Simulation summary

With PBEsol, we obtain for TaNbCo6 (space group P-6m2) (ε = +2.4% along [0001], all other strain components zero) a density of states within about 0.2 eV of the Fermi energy of 0.994 states/eV per atom, an E_strain of 9.433 meV per atom and a uniaxial stress (tension positive) of 11.07 GPa.
With LDA, we obtain for Al3Ga2N3As2 (space group Cm) a density of states within about 0.2 eV of the Fermi energy of 0.173 states/eV per atom.
With GFN1-xTB (tight binding), we obtain for AlB4N3P2 (space group Cm) an atomic volume of 12.8 Å^3/atom.
Calculations on Ru2CoNi (space group R-3m) (-2.4% biaxial strain in the (11-20) plane) with PBEsol yield a unit-cell parameter c of 24.24 Å, a mass per unit volume of 11.45 g/cc, a mean nearest-neighbour distance of 2.482 Å, a minimum first-shell coordination distance d_min of Co of 2.474 Å, a longest Co–neighbour distance in the first coordination sphere of 2.629 Å and an out-of-plane strain ε_⊥ for the (11-20) orientation of 1.722 %.
In experiments on unstrained ErNi2Si2 (I4/mmm), a = 3.943, c = 9.543 Å (295 K, diffraction). With PBEsol, we obtain for ErNi2Si2 (space group I4/mmm) (-1.5% (100) biaxial strain) a unit-cell parameter c of 9.381 Å, a mass per unit volume of 7.956 g/cc, a mean nearest-neighbour distance of 2.401 Å, a minimum first-shell coordination distance d_min of Ni of 2.251 Å, a longest Ni–neighbour distance in the first coordination sphere of 2.278 Å and an out-of-plane strain ε_⊥ for the (100) orientation of 1.261 %.
Calculations on Li3AuO (space group Pm-3m) with SevenNet-0 (machine-learned potential) yield a speed of sound (longitudinal, polycrystalline) of 3.961 km s⁻¹, an aggregate shear-wave velocity V_S of 2.113 km s⁻¹ and a Debye temperature from elastic wave velocities of 296.9 K.
With PBEsol, we obtain for VNbSe4 (space group Cmmm) (+2% (001) biaxial strain) a longest V–neighbour distance in the first coordination sphere of 2.536 Å and an out-of-plane strain ε_⊥ for the (001) orientation of -1.447 %.
Calculations on Zr4CdAlC2 (space group P-6m2) with PET-OMAD-S (machine-learned potential) yield an E_form of -0.67 eV/atom.
With MACE-MPA-0 (machine-learned potential), we obtain for MgCd3Zn3O7 (space group Cm) (+0.8% uniaxial strain parallel to [001]) an E_strain of 0.357 meV per atom and a uniaxial stress (tension positive) of 1.015 GPa.
Calculations on LiNbS3 (space group R-3) (-0.75% uniaxial strain parallel to [1-100]) with WC yield a hole effective mass (harmonic mean over directions) of 0.763 m₀.
With PBEsol, we obtain for CaTaO3 (space group Pm-3m) a softest optical mode frequency at q = 0 (negative if unstable) of -83.79 cm^-1.
With LDA, we obtain for Si7C (space group P-43m) (-1.5% (001) biaxial strain) a calculated energy band gap of 0.00 eV.
With r²SCAN, we obtain for a sheet of BN an electron affinity χ of 0.81 eV.
With PBEsol, we obtain for HgCd3S3Se (space group P3m1) a compression modulus of 58 GPa.
With PBE, we obtain for K5NCl2 (space group P4/mmm) an E_form of -0.65 eV/atom.
With PBEsol, we obtain for V2O3 (space group R-3m) (-1.6% biaxial strain in the (0001) plane) an out-of-plane strain ε_⊥ for the (0001) orientation of 4.399 %.
With rigid-ion Morse (force field), we obtain for Ba2SnTiO6 (space group P4mm) (starting from the P4mm structure) (remark: doubtful) an atomic volume of 13.4 Å^3/atom.
Calculations on GeSi3O8 (space group C2) (+2.4% uniaxial strain parallel to [010]) with rigid-ion Morse (force field) yield an atomic volume of 15.1 Å^3/atom.
With r²SCAN, we obtain for Ti2VWSi8 (space group C222) (-2% (001) biaxial strain) a unit-cell parameter a of 7.996 Å, a cell length b of 8.306 Å, a unit-cell parameter c of 4.692 Å, a mass per unit volume of 5.917 g/cc, a mean nearest-neighbour distance of 2.459 Å and a minimum first-shell coordination distance d_min of W of 2.533 Å.
Calculations on Sr2HfTiO6 (space group I4/m) (+2% (110) biaxial strain) with PBEsol+U yield an E_strain of 11.87 meV per atom and an average in-plane stress (tensile positive) of 7.151 GPa.
With LDA, we obtain for NbZrC2 (space group P4/mmm) a softest optical mode frequency at q = 0 (negative if unstable) of 225.5 cm^-1.
Calculations on NaNb4O5F (space group P4/mmm) with r²SCAN yield a mass per unit volume of 5.767 g/cc, a mean nearest-neighbour distance of 2.158 Å, a unit-cell parameter a of 4.154 Å, a unit-cell parameter c of 8.237 Å and an average nearest-neighbor distance at the 12-coordinate Na site of 2.904 Å.
When SiC (β, cubic, F-43m) is measured, the formation enthalpy is -65.3 kJ/mol (298 K). Calculations on 2H-SiC (space group P63mc) (started as wurtzite) with PW91 (remark: doubtful: it includes the strain energy of another functional's geometry) yield an E_form of -0.28 eV/atom.
Calculations on sodium lanthanum disulfide (space group I41/amd) with PBE+D3 yield an atomic volume of 25.3 Å^3/atom.